Computed values

Q: What does DFT-PBEsol give for cubic AgSn [No. 221]?
A: The atomic volume is 21.1 A^3/atom.

Q: What does DFT-PBE give for ZrHf3Si4 [Pmm2] (at 3 GPa)?
A: The atomic volume is 17.3 A^3/atom.

Q: What does PBE+D3(BJ) give for SnReS3Se [P3m1]?
A: The atomic volume is 20.3 A^3/atom.

Task: estimate the DFT-r2SCAN result for hexagonal PbO [No. 194].
Answer: atomic volume 17.4 A^3/atom
As measured, PbO (P4/nmm) has a volume of 19.63 Å³/atom (78 K, diffraction).

Task: estimate the GFN1-xTB (tight binding) result for cubic InAs [No. 205].
Answer: atomic volume 24.0 A^3/atom
In experiments on InAs (F-43m), the volume is 27.79 Å³/atom (diffraction).

Task: estimate the DFT-PBE result for Ta2N [P-31m] (+1.2% uniaxial strain along [0001]).
Answer: atomic volume 13.5 A^3/atom

Task: estimate the DFT-r2SCAN result for tetragonal NaMgP [No. 129].
Answer: atomic volume 21.3 A^3/atom

Q: What does MACE-MPA-0 (machine-learned potential) give for trigonal HgSiN2 [No. 156] ((11-20) biaxial strain, ε = +1.2%)?
A: The atomic volume is 12.7 A^3/atom.